Simulation summary

Au3KNI (P3m1, No. 156) was studied in PET-OMAD-S (machine-learned potential), where its lowest zone-center optical phonon frequency (negative if imaginary) equals 34.89 cm^-1. SbI3Cl8 (P-1, No. 2) (+1% uniaxial strain along [100]) was studied in PBE+D3(BJ), where its lowest zone-center optical phonon frequency (negative if imaginary) equals 36.77 cm^-1. Cu2ScGaO4 (P-3m1) was studied in LDA, where its lowest zone-center optical phonon frequency (negative if imaginary) equals 54.13 cm^-1. Within r2SCAN, vacancy-ordered double perovskite Cs2TeCl6 (at 3 GPa) is found to have a lowest zone-center optical phonon frequency (negative if imaginary) of 60.23 cm^-1 and a mean clamped-ion dielectric constant of 3.619. GeO2 (P43212, No. 96) was studied in PBEsol, where its lowest zone-center optical phonon frequency (negative if imaginary) equals 71.32 cm^-1 and its mean clamped-ion dielectric constant equals 2.959. Experiment gives GeO2 (P42/mnm) an electronic permittivity of 4.4 (along c). ScSi2TaO8 (I-4m2) was studied in LDA, where its lowest zone-center optical phonon frequency (negative if imaginary) equals 128.3 cm^-1, its mean clamped-ion dielectric constant equals 4.374, its orientationally averaged refractive index in the long-wavelength limit equals 2.091 and its birefringence (n_e − n_o) equals 0.057. AlGa2As3 (P3m1, No. 156) was studied in GFN1-xTB (tight binding), where its lowest zone-center optical phonon frequency (negative if imaginary) equals 43.15 cm^-1. Within CHGNet 0.3.0 (machine-learned potential), NbAs (I41md) (-2.4% biaxial strain in the (001) plane) is found to have a lowest zone-center optical phonon frequency (negative if imaginary) of 84.61 cm^-1. NiTiZr2Si4 (Pm, No. 6) was studied in PBE, where its lowest zone-center optical phonon frequency (negative if imaginary) equals 92.81 cm^-1. 1T-TaS2 (P-3m1) was studied in PBE+D3(BJ), where its lowest zone-center optical phonon frequency (negative if imaginary) equals 226.0 cm^-1. ordered GaP0.5Sb0.5 (P-4m2, No. 115) was studied in r2SCAN, where its lowest zone-center optical phonon frequency (negative if imaginary) equals 73.48 cm^-1. Within PET-OMAD-S (machine-learned potential), Zn3Cd3SSe5 (P3m1, No. 156) is found to have a lowest zone-center optical phonon frequency (negative if imaginary) of 23.84 cm^-1. SnSi2Ge3 (P3m1, No. 156) (-0.5% uniaxial strain along [0001]) was studied in LDA, where its lowest zone-center optical phonon frequency (negative if imaginary) equals 48.69 cm^-1. AlCuAg (I4mm, No. 107) was studied in PET-OMat-S (machine-learned potential), where its lowest zone-center optical phonon frequency (negative if imaginary) equals 133.1 cm^-1. A 2D form of WTe2 (-1% biaxial strain in its plane) was studied in PET-OMAD-S (machine-learned potential), where its lowest zone-center optical phonon frequency (negative if imaginary) equals 120.5 cm^-1. A 2D form of ordered W0.5Mo0.5SSe (+3.2% uniaxial strain along a shortest lattice vector, other dimensions held) was studied in GFN1-xTB (tight binding), where its lowest zone-center optical phonon frequency (negative if imaginary) equals 93.63 cm^-1.